{"formula": "β-oxygen (O)", "case": "at 1.5 GPa", "xc": "TPSSh", "maximum spin magnetic moment on a single atom [μ_B]": 0.812}
{"formula": "tetragonal FePd2Cu", "sg": "I4/mmm", "case": "up-down-up-down spin configuration", "xc": "HSE06", "maximum spin magnetic moment on a single atom [μ_B]": 3.562, "energy difference E − E(ferromagnetic start) [meV per Fe atom]": 99.31}
{"formula": "SrMnSb2", "sg": "P4/nmm", "xc": "B3PW91", "maximum spin magnetic moment on a single atom [μ_B]": 4.255, "experiment": "SrMnSb2 (orthorhombic Pnma): ordered moment 3.8 μB (for Mn, neutron diffraction)"}
{"formula": "orthorhombic Gd3AsO7", "sg": "C2221", "case": "in the Gd3NbO7 lattice", "xc": "r²SCAN", "maximum spin magnetic moment on a single atom [μ_B]": 6.751}